Calculated properties

LDA run on infinite-layer SrCuO2 (P4/mmm), -1.6% biaxial strain in the (001) plane finished: V/N = 12.2 Å³/atom
r²SCAN+SOC run on RuPt (Pmmn, No. 59) finished: V/N = 14.4 Å³/atom
PBEsol run on Te (R-3), at 1 GPa finished: V/N = 31.6 Å³/atom [lab value: Te (P3121) at ambient pressure: volume = 34.00 Å³/atom (diffraction)]
optB88-vdW run on W3Te5S (Cm) finished: V/N = 26.0 Å³/atom